Computed values

Crystal, Symmetry, Case, Theory, Remark, Result, experimental value
Mg7HgO8, Cmmm, -, WC, doubtful: it includes the strain energy of another functional's geometry, formation energy -2.61 eV/atom, -
indium aluminum antimonide In₅AlSb₆, "R3, no. 146", -, MACE-MPA-0 (machine-learned potential), -, volume 34.9 Å³/atom, -
Cs2PoI6, I4/m, -, PET-MAD-S 1.6 (machine-learned potential), doubtful, formation energy -1.19 eV/atom, -
intermetallic AuCu₄Sn₃, "Pmm2, no. 25", -, r²SCAN, -, lattice constant a 4.117 Å; lattice constant b 5.006 Å; lattice constant c 7.000 Å; density 9.293 g/cm³; mean distance to the nearest neighbour 2.574 Å; mean distance from Sn to its 6 nearest neighbours 2.672 Å, -
Sc₆N₃S₂O, "C2/m, no. 12", -, DFT-LDA, doubtful: it includes the strain energy of another functional's geometry, formation energy -2.61 eV/atom, -
Hf3WO8, Immm, -, r²SCAN, -, lowest optical phonon at the zone centre (negative if imaginary) 46.90 cm⁻¹, -
hafnium sulfide Hf₃S, "R-3c, no. 167", on the lattice of Ti3S, GGA-PBEsol, -, theoretical band gap 0.00 eV, -
Fe2Co4AlGaC2, I4/mmm, -, r²SCAN, -, density of states within about 0.4 eV of the Fermi level 0.568 states/eV per atom; spin polarisation near the Fermi level -33.96 %; highest zone-centre vibration of the computed cell 737.4 cm⁻¹; largest spin moment on one atom 2.145 μB, -
Na3LuI6, R3, -, r²SCAN+SOC, -, formation energy -1.63 eV/atom, -
MgZn₅S₂Te₄, "P3m1, no. 156", -, r²SCAN, -, lowest optical phonon at the zone centre (negative if imaginary) 25.17 cm⁻¹, -
intermetallic MoCu₂Al, "P4mm, no. 99", -, MACE-MPA-0 (machine-learned potential), -, formation energy -0.04 eV/atom, -
SnSi₃C₂Ge₂, "Pmm2, no. 25", -, r²SCAN, -, lowest optical phonon at the zone centre (negative if imaginary) 56.25 cm⁻¹, -
4H-ZnS, -, +4.5% shear strain between [1-100] and [11-20], GGA-PBEsol, without LO-TO splitting, highest zone-center phonon 338 cm-1, "unstrained ZnS (F-43m): highest zone-centre phonon = 277.5 cm⁻¹ (16 K, Raman scattering)"
CrMn2Ga, Fm-3m, +2.4% biaxial strain in the (001) plane, GGA-PBEsol, doubtful; without LO-TO splitting, highest zone-center phonon 274 cm-1, -
Cs2HgGeS4, C2, -, r²SCAN, -, static dielectric constant 9.5, -
Mg2BeS3, Cc, -, GGA-PBEsol, -, lowest optical phonon at the zone centre (negative if imaginary) 92.09 cm⁻¹; mean electronic relative permittivity 4.599; long-wavelength refractive index (mean over directions) 2.145, -
SnGeSe₄, "Cmmm, no. 65", -, HSE, -, formation energy -0.02 eV/atom, -
Li₃ClI₂, "Imm2, no. 44", +0.75% biaxial strain in the (001) plane, WC, -, "energy relative to the unstrained cell 0.122 meV/atom; mean in-plane stress, positive in tension 0.088 GPa", -
Y2PdNiAl4, Amm2, -, HSEsol, -, theoretical band gap 0.00 eV, -
Pb₄SSe₂Te, "P4mm, no. 99", -, WC, doubtful: it includes the strain energy of another functional's geometry, formation energy -0.46 eV/atom, -
intermetallic Sc₂AgZn, "Cmcm, no. 63", -, HISS, -, density of states within about 0.2 eV of the Fermi level 0.442 states/eV per atom, -
rubidium rhodium telluride RbRhTe₂, "R3m, no. 160", -, r²SCAN, -, volume 29.6 Å³/atom, -
calcium manganese fluoride CaMnF₆, "R-3, no. 148", -3% uniaxial strain along [0001], HSE, -, magnetic moment 0.38 μB/atom, -
cesium magnesium gold selenide CsMgAuSe₂, "Cmme, no. 67", on the lattice of CsMgAuTe2, TASK, -, theoretical band gap 3.64 eV, -